First-principles data

| Crystal | Symmetry | System | Theory | Result | experiment |
|---|---|---|---|---|---|
| NdScO3 | Pnma, orthorhombic | - | r²SCAN | atomic volume 13 Å³/atom | volume 12.91 Å³/atom (diffraction) |
| Li2In2SiSe6 | Cc | on the r2SCAN+rVV10 structure | HISS | theoretical Eg 2.8 eV | band gap 2.54 eV (powder) |
| Ta3N5 | Cmcm | - | MS2 | formation energy per atom -1.0 eV/atom | formation enthalpy -849.8 kJ/mol (powder, high-temperature oxide melt drop solution calorimetry) |
| rock salt LaTe | Fm-3m, cubic | - | B3LYP | atomic volume 35 Å³/atom | volume 33.22 Å³/atom (diffraction) |
| tetragonal KO2 | I4/mmm | - | r2SCAN0 | theoretical minimum vertical gap between the valence and conduction bands 3.87 eV | - |
| ZnCr2O4 | Fd-3m, cubic | - | B3LYP | lattice constant a 8.395 Å | a = 8.327 Å (spinel, X-ray diffraction) |
| BeAlSiO4(OH) | P21/c | - | BLYP | ε_inf 2.81 | - |
| rock salt CaTe | Fm-3m, cubic | structure relaxed with r2SCAN+rVV10 | QSGW | theoretical minimum vertical gap between the valence and conduction bands 4.49 eV | - |